Formula; Symmetry; Case; Theory; Remark; Result; experiment
Ga₃As₂P; I-4m2; As_P⁰ center, periodic cell with 30 atoms; LDA; -; "calculated widest gap near the Fermi level 0.626 eV; calculated gap between filled and empty levels 0.626 eV"; -
rhombohedral Th₂Co₁₇; -; Va_Th⁰ center, periodic cell with 38 atoms; PBEsol; -; "density of states within about 0.4 eV of the Fermi level 1.211 states/eV per atom; spin polarisation near the Fermi level -62.00 %; net spin moment of the cell 49.69 μB; largest spin moment on one atom 1.792 μB"; -
δ-Al₃Ni₂ (0001); P-3m1; slab thickness = 4.9 Å; PBE+D2; doubtful: it includes the strain energy of another functional's geometry; surface energy 2.0 J/m²; -
HfTiO₄; I4₁/a; -; SevenNet-l3i5 (machine-learned potential); doubtful: the cell and its end members may not have kept one structure; energy of mixing from HfO2 and TiO2 in the P42/nmc structure -56.44 meV/atom; -
rutile (TiO₂); -; N_O center, sublattice concentration 1/16; PBE; -; net spin moment of the cell 0.999 μB; -
TiNbB₄; P-3m1; Va_Nb⁰ center, vs. pure elements, 54 atoms/cell; SCAN; doubtful: it includes the strain energy of another functional's geometry; defect formation energy 2.1 eV; -
PdZrWS₆; Cm; 2D form, number of layers: 1; WC; -; density of states within about 0.2 eV of the Fermi level 0.226 states/eV per atom; -
GaAl₅Sb₅As; Pmm2; -; LAK; doubtful: it includes the strain energy of another functional's geometry; energy of mixing from GaAl5As6 and GaAl5Sb6 in the Pmm2 structure 15.07 meV/atom; -
SiGe; P2/m; -; PBE; -; "lattice constant a 6.874 Å; lattice constant b 3.971 Å; lattice constant c 9.712 Å"; -
GeSb₂Se₄; -; I_Se center (site 4 of 4) in a sheet, sublattice concentration 1/16; rev-vdW-DF2; doubtful; work function 4.7 eV; -
WMoS₂Se₂; P3m1; Va_W⁰ center, periodic cell with 24 atoms; PBE+D3(BJ); -; "mean outward shift of the defect site's first shell of neighbours -0.037 Å; largest shift of a host atom 0.173 Å"; -
6R-TaS2; R3m; -; PBE; -; density of states within about 0.2 eV of the Fermi level 0.540 states/eV per atom; -
TiAsTe; Immm; (100) surface, 5.3 Å film; LDA; doubtful; density of states within about 0.2 eV of the Fermi level 0.569 states/eV per atom; -
In₂GaAl₂As₅ (11-20); R3m; slab thickness = 4.1 Å; r2SCAN+rVV10; -; calculated smallest direct gap 2.180 eV; -
ZnGeSb₂; P-4m2; -; vdW-DF-cx; doubtful; mean Fermi velocity 5.243 10⁵ m/s; -
α-PbO2-type SnO₂ (001); -; slab thickness = 7.9 Å; LAK; -; ionization potential 7.5 eV; SnO2 (rutile, P42/mnm): ionisation energy 8.5 eV